DFT results

La6MoO12 [R-3, no. 148] by HSE06 -> calculated band gap 3.72 eV
Al2PSb [P-4m2, no. 115], +2% biaxial strain in the (110) plane, other dimensions held by r²SCAN -> calculated band gap 0.92 eV
Cs2PuBr6 [P-3m1, no. 164] by HSE06 -> calculated band gap 2.34 eV
HfS2 [Pca21, no. 29] by HSE06 -> calculated band gap 1.99 eV; vs experiment: HfS2 (phase not stated): band gap 1.96 eV (single crystal, 298 K, indirect, E perpendicular to c, optical transmission)
CaTi2Pt2 [I4/mmm, no. 139] by HSE06 -> calculated band gap 0.00 eV
MgHgGe2As3P [P1] by HSE06 -> calculated band gap 0.92 eV
Sc2Te3 [R-3c] by LAK -> calculated band gap 0.76 eV
Cd4Be2STe5 [P3m1, no. 156] by PBEsol+SOC -> calculated band gap 0.27 eV
BeTe [F-43m] by DD-RSH-CAM -> calculated band gap 2.89 eV; vs experiment: band gap 2.8 eV (indirect)
wurtzite InP [P63mc], +1.5% uniaxial strain along [1-100], other dimensions held by HSE06 -> calculated band gap 1.36 eV; vs experiment: InP (P63mc): band gap 1.42 eV (nanostructure, 300 K, photoluminescence)
In3GaTe2Se2 [R3m, no. 160], +0.75% shear strain between [1-100] and [11-20] by MVS -> calculated band gap 0.89 eV
CoPdCu [Imm2, no. 44] by PBEsol -> calculated band gap 0.00 eV
δ-Pd2Al3 [P-3m1] by HSE12s -> calculated band gap 0.00 eV
HfSiC2 [Pmn21] by r2SCAN+SOC -> calculated band gap 0.00 eV
CaO, -0.8% uniaxial strain along [110] by TPSSh -> calculated band gap 4.67 eV; vs experiment: unstrained CaO (rocksalt, Fm-3m): band gap 6.9 eV
BaZn2SiGe [Imm2], on the lattice of BaZn2AlGe by HSE06 -> calculated band gap 0.00 eV